DFT results

Q: What does LDA (VWN) give for L12 PtNi3 (Pm-3m)?
A: The net magnetic moment is 0.6 μB per atom.
Measurements on it find a saturation moment per atom of 0.38 μB (Cu3Au type (L1_2), ordered, annealed, ordered; extrapolated to 0 K).

Task: estimate the LAK result for Hf5Nb3C8 (#123) (under biaxial strain of +1.5% in the (100) plane).
Answer: density of states within about 0.4 eV of the Fermi level 0.216 states/eV per atom

Q: What does DFT-PBEsol give for K5CuSb2 (#166) (+2.4% biaxial strain in (0001), no Poisson relaxation)?
A: The lowest optical phonon at the zone centre (negative if imaginary) is 33.17 cm⁻¹.

Task: estimate the DFT (LDA) result for FeAsS (P21/c) (-2% biaxial strain in the (100) plane).
Answer: mean electron effective mass 2.38 electron masses

Q: What does DFT-r2SCAN give for Pb2STe (P4/mmm)?
A: The volume is 31 Å³ per atom.

Q: What does PBE+SOC give for a sheet of MoReS2Se2 (+0.75% biaxial strain in its plane) (remark: doubtful)?
A: The work function is 4.1 eV.

Q: What does DFT-HSE06 give for SnSi4C5 (P3m1) (-3.6% biaxial strain in the (0001) plane, other dimensions held)?
A: The theoretical smallest direct gap is 2.955 eV.

Q: What does PBE+D3(BJ) give for AlBNAs (P-6m2) (remark: without LO-TO splitting)?
A: The highest zone-center phonon frequency is 961 cm⁻¹.

Task: estimate the revPBE result for SrCaFe2O6 (#123) (under biaxial strain of +3% in the (100) plane).
Answer: net magnetic moment 0.7 μB per atom

Q: What does revPBE give for CoFe (#65) (under biaxial strain of -1% in the (001) plane)?
A: The net magnetic moment is 2.2 μB per atom.
In experiments on unstrained CoFe (Pm-3m), the saturation moment per atom is 2.5 μB (0 K).

Q: What does r²SCAN+D3(BJ) give for WMoSe2Te2 (#187)?
A: The elastic constant C13 is 11.60 GPa, the elastic constant C33 is 51.21 GPa and the elastic constant C44 is 18.58 GPa.

Q: What does PET-OMAD-S (machine-learned potential) give for willemite-II Si3N4 (I-43d)?
A: The volume is 10 Å³ per atom.
Measurements on Si3N4 (P63/m) find a volume of 10.39 Å³/atom (150 K, diffraction).

Q: What does LAK give for LiOsO3 (R-3c) (-0.75% biaxial strain in the (0001) plane)?
A: The volume is 10 Å³ per atom.

Q: What does DFT-PBE give for GaAl7N8 (P3m1) (-2.25% biaxial strain in the (0001) plane, other dimensions held)?
A: The mean distance to the nearest neighbour is 1.877 Å, the shortest distance from Al to its first shell of neighbours is 1.872 Å and the longest distance from Al to its first shell of neighbours is 1.893 Å.

Q: What does DFT-PBEsol give for w-InN?
A: The volume is 15 Å³ per atom.
Measurements on it find a volume of 15.39 Å³/atom (diffraction).

Task: estimate the DFT-HSE06 result for YbMg2Bi2 (P-3m1) (+2.4% biaxial strain in the (0001) plane) (remark: 4f levels left out).
Answer: theoretical band gap 0.6 eV
Measurements on unstrained YbMg2Bi2 (P-3m1) find a band gap of 0.3 eV (powder, thermal gap from Arrhenius fit of intrinsic resistivity).